First-principles data

Formula & Symmetry & experiment & Theory & Mean atomic volume [Å3/atom] \\
\hline
Cu6SnSb & P-6m2 & - & r2SCAN & 14 \\
NdO(OH) & P21 & - & r²SCAN+rVV10 & 12 \\
Na4Ca2H & P-3m1 & - & r²SCAN+rVV10 & 32 \\
trigonal Ta$_9$Ir$_8$AuGa$_2$Ge$_7$ & P3m1 & - & r2SCAN & 18 \\
rhombohedral NaZr$_2$(PO$_4$)$_3$ (NZP) & R$\bar{3}$c & volume 14.15 Å³/atom (diffraction) & r²SCAN+rVV10 & 14 \\
tetragonal BaAgN & P4$_2$/mmc & - & r²SCAN+rVV10 & 22 \\
hexagonal NF$_3$ (nitrogen(III) fluoride) & P6$_3$ & - & r²SCAN+rVV10 & 14 \\
LiY2MgSn2Bi2 & P-4m2 & - & r2SCAN & 26 \\
tetragonal Y$_2$Au$_2$In & P4/mbm & - & r2SCAN & 23 \\
orthorhombic MgGa$_2$SiN$_4$ & Pmn2$_1$ & - & r2SCAN & 11 \\
tetragonal ZnSiSb$_2$ & I$\bar{4}$2d & - & r2SCAN & 27 \\
tetragonal Hf$_2$IrCuSn$_2$ & I$\bar{4}$2d & - & HSE06 & 20 \\
cubic Au$_3$Al & Pm$\bar{3}$m & - & r2SCAN & 17 \\
orthorhombic CuPdCl$_4$ & Pbam & - & r²SCAN+rVV10 & 22 \\
monoclinic Y$_2$Bi$_2$O$_7$ & P2$_1$ & - & r2SCAN & 15 \\
cubic Mg$_4$Rh$_7$As$_6$ & Im$\bar{3}$m & volume 15.43 Å³/atom (diffraction) & r2SCAN & 16 \\